Computed values

Within HSE06+D3, C6H2B2Cl2O4 (space group P-1) (at 2 GPa) is found to have a cell length a of 4.235 angstrom, a b of 6.597 angstrom, a length of lattice vector c of 7.277 angstrom, a theoretical density of 2.039 g/cm³, a nearest-neighbor distance averaged over all atoms of 1.342 angstrom and a minimum first-shell distance around C of 1.076 angstrom. When C6H2B2Cl2O4 (P-1) is measured, a = 4.411, b = 6.761, c = 7.515 Å (100 K, diffraction, on the paper's own axes). Within r²SCAN, Pb3SnSe2Te2 (space group P4/mmm) (+1.5% uniaxial strain along [110], other dimensions held) is found to have a nearest-neighbor distance averaged over all atoms of 3.143 angstrom, a minimum first-shell distance around Te of 3.156 angstrom and a maximum distance from Te to its first-shell neighbors of 3.203 angstrom. Ba2GaSnP (space group P21/m) was studied in GGA-PBEsol, where its average volume per atom equals 33.4 Å³/atom. Within OFR2, PbHgZnTe3 (space group I4mm) (remark: doubtful: it includes the strain energy of another functional's geometry) is found to have an enthalpy of formation of -0.17 eV per atom. Within GGA-PBEsol, antiperovskite FeCo3N (+2.4% uniaxial strain along [110], other dimensions held) is found to have a magnetic moment of 1.48 μ_B/atom. LiTiRhSn (space group F-43m) was studied in LDA, where its Hill-averaged Poisson ratio equals 0.302, its longitudinal acoustic velocity (polycrystalline average) equals 5.584 km s⁻¹, its speed of sound (shear waves, polycrystal) equals 2.976 km s⁻¹ and its θ_D from elastic constants equals 404.3 K. Y4Rh2Co2BC (space group I4/mmm) (-1.5% uniaxial strain along [001]) was studied in r²SCAN, where its magnetic moment equals 0.21 μ_B/atom. Ta2Ru4CoNi (space group P4/mmm) (-3% uniaxial strain along [001]) was studied in r²SCAN (remark: doubtful), where its strain-induced change in total energy equals 6.214 meV atom⁻¹. Co2CuIn (space group P4/mmm) was studied in r²SCAN, where its magnetic moment equals 0.86 μ_B/atom. Within r²SCAN, VZrS2Se2 (space group P-3m1) (remark: doubtful: it includes the strain energy of another functional's geometry) is found to have an enthalpy of formation of -1.28 eV per atom. ordered Sn0.5Ge1.5Pb3 (space group I-4m2) was studied in r²SCAN, where its average volume per atom equals 35.3 Å³/atom. Within GGA-PBEsol, Sr5PbS6 (space group P-31m) is found to have a θ_D from elastic constants of 290.6 K. Within HSE, SrTa4O11 (space group P6322) (-1% uniaxial strain along [1-100]) is found to have a theoretical lowest direct band-gap energy E_dir of 5.187 eV. La3Co2Zn2 (space group C2/m) was studied in MVS, where its electronic density of states near the Fermi level (within about 0.2 eV) equals 0.758 states/eV per atom. Within RPA@r2SCAN, CaAl2ZrO6 (space group R32) is found to have an enthalpy of formation of -3.37 eV per atom. CuVO3 (space group Im-3) (+0.8% biaxial strain in the (111) plane) was studied in r2SCAN-L, where its electronic density of states near the Fermi level (within about 0.4 eV) equals 0.559 states/eV per atom. ZrOs2Sn (space group Fm-3m) was studied in GGA-PBEsol, where its wavenumber of the lowest-lying optical phonon at the Brillouin zone centre (negative if imaginary) equals 166.3 cm^-1. Within r²SCAN, Ba2FeO5 (space group I4mm) (spins up-up-down) (remark: doubtful: the cells may be in different spin or electronic states, so their differences needn't come from the stated change) is found to have an electronic density of states near the Fermi level (within about 0.4 eV) of 0.503 states/eV per atom, a spin polarisation of the electronic states near the Fermi level of 16.64 %, a highest spin moment of any atom of 2.139 μ_B and a relative energy ΔE (FM start = 0) of -0.022 meV per Fe atom. MnRuSi4 (space group P4/mmm) was studied in GGA-PBEsol, where its theoretical bandgap energy equals 0.00 eV. Within HSE, CdGeI4 (space group C2/m) (at 4 GPa) is found to have a theoretical lowest direct band-gap energy E_dir of 2.630 eV. Within r²SCAN, Nb3Co3Al2 (space group R32) is found to have a theoretical density of 7.485 g/cm³, a nearest-neighbor distance averaged over all atoms of 2.484 angstrom, a cell length a of 7.111 angstrom, a length of lattice vector c of 7.744 angstrom and a mean bond length between the Nb site and its 12 nearest neighbours of 2.771 angstrom. C20H10N4O2 (space group P-1) (at 2 GPa) was studied in HSE06+D3(BJ), where its theoretical bandgap energy equals 1.75 eV. Cs3K2AuBi2 (space group R-3m) (+5.4% shear strain between [0001] and [11-20]) was studied in GGA-PBEsol, where its harmonic average of the effective mass of holes over crystal directions equals 0.851 m_0, its strain-induced change in total energy equals 1.795 meV atom⁻¹ and its τ equals 0.260 GPa. Within HSE, chalcopyrite silver indium telluride is found to have an average volume per atom of 34.2 Å³/atom. When AgInTe2 (I-42d) is measured, the volume is 33.02 Å³/atom (diffraction). Within GGA-PBEsol, Cr3Ni (space group Pm-3n) (-1% biaxial strain in the (001) plane) is found to have an electronic density of states near the Fermi level (within about 0.2 eV) of 1.413 states/eV per atom, a strain-induced change in total energy of 4.054 meV atom⁻¹ and a mean biaxial stress (tension positive) of -5.907 GPa. Within vdW-DF-C09, Bi2Te3-type In2Te3 (space group R-3m) is found to have an electronic density of states near the Fermi level (within about 0.2 eV) of 0.267 states/eV per atom and an energy relative to the F-43m phase of -65.86 meV atom⁻¹. Within r2SCAN+D3(BJ), TaW3S5Te3 (space group P3m1) (-1.5% biaxial strain in the (0001) plane) is found to have an average volume per atom of 20.4 Å³/atom. Within GGA-PBEsol, KGaBr6 (space group P1) is found to have an average volume per atom of 36.5 Å³/atom. Within GGA-PBEsol, Lu4FeMg3 (space group P4/mmm) (on the lattice of Lu4FeZn3) is found to have an electronic density of states near the Fermi level (within about 0.2 eV) of 0.789 states/eV per atom, a shear modulus (VRH average) of 39.47 GPa, a polycrystalline Young's modulus (Hill) of 104.2 GPa, a second-order elastic constant C11 of 136.0 GPa, a second-order elastic constant C12 of 76.26 GPa and a second-order elastic constant C13 of 84.75 GPa. Within rVV10, HgInTeI (space group P3m1) (-0.8% biaxial strain in the (0001) plane) is found to have a harmonic average of the effective mass of holes over crystal directions of 0.278 m_0, a strain-induced change in total energy of 0.531 meV atom⁻¹ and a mean biaxial stress (tension positive) of -0.300 GPa. V2Cu (space group Fmmm) (+0.8% biaxial strain in the (001) plane) was studied in SG4, where its average volume per atom equals 12.6 Å³/atom. CoWAs2 (space group P63/mmc) was studied in GGA-PBEsol, where its average volume per atom equals 14.6 Å³/atom.